r2SCAN meta-GGA gives KRb3Ni2O4 (Amm2) (-1.2% biaxial strain in the (001) plane) a max. atomic spin moment m$_s$ of 1.280 Bohr magnetons.
DFT-LDA predicts that Sb$_2$Se$_2$Te (R-3m) has an average volume per atom of 27 Å³ per atom. Experimentally, Sb2Se2Te (R3m) has a volume of 28.79 Å³/atom (diffraction).